Computed values

With DFT-LDA, we obtain for the Heusler MnCo2Sb (110) surface (4.2 Å film) a work function of 4.3 eV.
Calculations on the ordered W0.25Mo0.75 (010) surface [Immm] (4.4 Å film) with DFT-LDA yield a work function of 4.7 eV.
Calculations on the Ruddlesden-Popper Sr2MnO4 (001) surface (6.3 Å film) with r2SCAN meta-GGA (remark: not the ground state; doubtful) yield a work function of 3.8 eV.
Measurements on Ti (P63/mmc) find a work function of 4.33 eV (approximate). With DFT (PBEsol), we obtain for the (10-10) surface of alpha-Ti [P63/mmc] (5.0 Å film) a work function of 4.1 eV.
Calculations on the alpha-ThSi2-type LaSi2 (100) surface (10.7 Å film) with DFT (PBEsol) yield a work function of 3.5 eV.
With optB88-vdW, we obtain for the (110) surface of tetragonal LaC2 [I4/mmm] (13.8 Å film) a work function of 2.4 eV.
Calculations on the (11-20) surface of MoRu [P-6m2] (8.2 Å film) with DFT (PBE) yield a work function of 4.2 eV.
Calculations on the NiAs-type ZrTe (11-20) surface (3.7 Å film) with DFT (PBEsol) yield a work function of 3.9 eV.
Calculations on P(Se) in a sheet of HfSe2 (under -0.8% of biaxial strain in its plane, 12.5% P) with r²SCAN+rVV10 (remark: doubtful) yield a work function of 6.2 eV.
Calculations on the (110) surface of Ti2GaAl [P4/mmm] (8.0 Å film) with DFT (PBEsol) yield a work function of 4.1 eV.
With DFT (PBE), we obtain for the RhCo (11-20) surface [P-6m2] (7.8 Å film) a work function of 4.1 eV.
Experimentally, HfN (Fm-3m) has a work function of 3.7 eV. Calculations on the delta-HfN (001) surface (11.3 Å film) with DFT (PBE) yield a work function of 2.3 eV.
Experiment gives Si (Fd-3m) a work function of 4.8 eV (single crystal, (001) face, clean 2x1 reconstructed surface, doping below 1e18 cm-3, photoemission yield spectroscopy). With DFT (PBEsol), we obtain for the (001) surface of beta-tin Si [I41/amd] (10.6 Å film) a work function of 4.4 eV.
When LaCoSi (P4/nmm) is measured, the work function is 2.7 eV. Calculations on the LaCoSi (100) surface [P4/nmm] (6.1 Å film) with DFT (PBE) yield a work function of 2.9 eV.
Calculations on the Ge3C (11-20) surface [P3m1] (5.3 Å film) with DFT-LDA yield a work function of 5.0 eV.
Calculations on the ordered Hf0.5Zr0.5N (110) surface [P4/mmm] (9.0 Å film) with DFT (PBE) yield a work function of 2.1 eV.
With r²SCAN+rVV10, we obtain for a 2D sheet of Ge2SbAlS5 [P3m1] (2 layers) (remark: doubtful) a work function of 4.1 eV.
Calculations on the AuCuSn2 (10-10) surface [P-3m1] (3.7 Å film) with DFT (PBEsol) yield a work function of 4.4 eV.
With rSCAN, we obtain for the ZrNbCN (110) surface [P4/mmm] (9.1 Å film) a work function of 3.0 eV.
Calculations on the (100) surface of C54 TiGe2 [Fddd] (3.7 Å film) with MS2 yield a work function of 4.0 eV.
Calculations on the HfNbC2 (110) surface [P4/mmm] (6.8 Å film) with DFT-LDA yield a work function of 3.7 eV.
With DFT (PBE), we obtain for the Al2Ti (111) surface [Fm-3m] (7.1 Å film) (remark: doubtful: the cells may differ in a second way, such as a distortion that only some of them made, so their differences needn't come from the stated change) a work function of 3.4 eV.
Calculations on a film, in (110) orientation, of Nb (about 12 Å thick, with Ni for the outermost Nb) with DFT (PBEsol) yield a work function of 4.2 eV.
With DFT (PBEsol), we obtain for a film, in (001) orientation, of CaBi2 (about 9 Å thick, with La for the outermost Ca) a work function of 3.6 eV.
With DFT (PBEsol), we obtain for the (100) surface of Al3In [I4/mmm] (8.4 Å film) a work function of 4.3 eV.
With r2SCAN meta-GGA, we obtain for the HfVN2 (11-20) surface [P-6m2] (5.3 Å film) a work function of 2.7 eV.
Calculations on the LaSn2 (100) surface [Cmmm] (9.1 Å film) with DFT (PBEsol) (remark: doubtful) yield a work function of 3.5 eV.
Calculations on the CuAl4 (001) surface [C2/m] (11.9 Å film) with DFT (PBE) yield a work function of 4.3 eV.
With DFT (PBEsol), we obtain for the Ni2Ga3 (0001) surface [P-3m1] (4.9 Å film) a work function of 4.7 eV.
With DFT (PBE), we obtain for the PtNiGeSi (100) surface [Pmn2_1] (10.7 Å film) a work function of 4.8 eV.
When Te (P3121) is measured, the work function is 4.95 eV. Calculations on the Te (001) surface [Pm-3m] (16.0 Å film) with DFT (PBEsol) yield a work function of 4.7 eV.
Calculations on a 2D sheet of HfZr2Se5Te [Cm] (2 layers) with PBE+D3(BJ) (remark: doubtful) yield a work function of 5.1 eV.